First-principles data

With HSE12, we obtain for Al$_2$TeSe$_2$ (P1, #1) a theoretical minimum vertical band gap of 3.308 eV. Measurements on AgInSe2 (chalcopyrite, I-42d) find a band gap of 1.2 eV (direct). With hybrid DFT (HSE06), we obtain for silver indium selenide (P4$_2$/m, #84) a theoretical minimum vertical band gap of 3.562 eV and a harmonic mean of the directional hole effective masses of 1.074 m_0. Calculations on In$_2$Al$_5$P$_5$Sb$_2$ (R3m, #160) (-3% uniaxial strain along [11-20]) with hybrid DFT (HSE06) yield a theoretical minimum vertical band gap of 0.986 eV, a strain energy of 7.696 meV per atom and a uniaxial stress (tension positive) of -3.393 GPa. Calculations on C$_{10}$H$_8$N$_2$ (P2$_1$/c, #14) (at 4.5 GPa) with BEEF-vdW yield a theoretical minimum vertical band gap of 2.991 eV. With DFT (r2SCAN), we obtain for Ga$_5$Al$_3$Se$_7$S (P3m1, #156) (at 1 GPa) a theoretical minimum vertical band gap of 1.312 eV. Calculations on Pb$_2$Ti$_3$O$_8$ (C2/m, #12) with PBEsol0 yield a theoretical minimum vertical band gap of 3.744 eV. Calculations on Cs$_2$Sr$_2$AsSb (P4mm, #99) with PBEsol+D3(BJ)+U+SOC yield a theoretical minimum vertical band gap of 1.095 eV. Calculations on C$_{14}$H$_4$Te$_{12}$ (P$\bar{1}$, #2) with r2SCAN+D3(BJ)-ATM yield a theoretical minimum vertical band gap of 0.569 eV. With DFT (r2SCAN), we obtain for WAlS4 (C2/m) (remark: doubtful: the gap is so narrow that the bands may be crossed or inverted) a theoretical minimum vertical band gap of 0.661 eV. With M06-SX, we obtain for Cd$_5$HgS$_3$Te$_3$ (Cm, #8) (-1.6% biaxial strain in the (001) plane) a theoretical minimum vertical band gap of 1.105 eV. When Xe (Fm-3m) at ambient pressure is measured, the optical gap is 8.37 eV (n=1 exciton in vacuum-ultraviolet absorption). Calculations on xenon (P6$_3$/mmc, #194) (at 3 GPa) with rVV10 yield a theoretical minimum vertical band gap of 6.035 eV. With DFT (r2SCAN), we obtain for Zn$_3$Hg$_2$S$_4$Se (I$\bar{4}$m2, #119) a theoretical minimum vertical band gap of 0.707 eV. Calculations on C$_{14}$H$_{18}$Au$_2$Cl$_4$N$_2$ (C2/m, #12) with HSE06+D3 yield a theoretical minimum vertical band gap of 2.740 eV. Experimentally, unstrained Si3N4 (P31c) has an optical gap of 5.6 eV (powder, diffuse reflectance edge). With DD-r2SCANH, we obtain for alpha-silicon nitride (+5.4% shear strain between [0001] and [11-20]) a theoretical minimum vertical band gap of 7.084 eV. Calculations on NaAuTe (P63/mmc) with hybrid DFT (HSE06) yield a theoretical minimum vertical band gap of 0.170 eV. With DFT-PBEsol, we obtain for La$_2$YScO$_6$ (P2$_1$/c, #14) (+0.8% biaxial strain in the (001) plane) a theoretical minimum vertical band gap of 4.146 eV. Calculations on a sheet of InBr3 with HSEsol yield a theoretical minimum vertical band gap of 4.175 eV. In the lab, AgGaS2 (I-42d) shows a band gap of 2.73 eV (direct). Calculations on chalcopyrite silver thiogallate with r2SCANh yield a theoretical minimum vertical band gap of 2.192 eV. With hybrid DFT (HSE06), we obtain for GeSi$_5$ (P2/c, #13) (+2% biaxial strain in the (001) plane) a theoretical minimum vertical band gap of 0.793 eV, a harmonic mean of the directional hole effective masses of 0.197 m_0, a strain energy of 8.793 meV per atom and an average in-plane stress (tensile positive) of 3.356 GPa. In experiments on BaSi2 (Pnma), the smallest direct gap is 1.39 eV (film, 500 nm, 295 K, direct absorption edge from photocurrent spectrum). Calculations on orthorhombic BaSi2 (Pnma) (+0.75% biaxial strain in the (010) plane) with hybrid DFT (HSE06) yield a theoretical minimum vertical band gap of 1.518 eV. Calculations on RbHg$_2$ScTe$_4$ (I222, #23) (+0.75% shear strain between [010] and [100]) with sX-LDA yield a theoretical minimum vertical band gap of 1.941 eV and a harmonic mean of the directional hole effective masses of 1.825 m_0. Calculations on calcium stannate (R$\bar{3}$, #148) (+2.25% shear strain between [0001] and [1-100]) with LMBJ yield a theoretical minimum vertical band gap of 5.563 eV. With OFR2, we obtain for CFN (P4/nmm, #129) a theoretical minimum vertical band gap of 5.688 eV. Calculations on C8H6Te2 (P21/c) (at 1.5 GPa) with r2SCAN+D3(BJ) yield a theoretical minimum vertical band gap of 1.808 eV.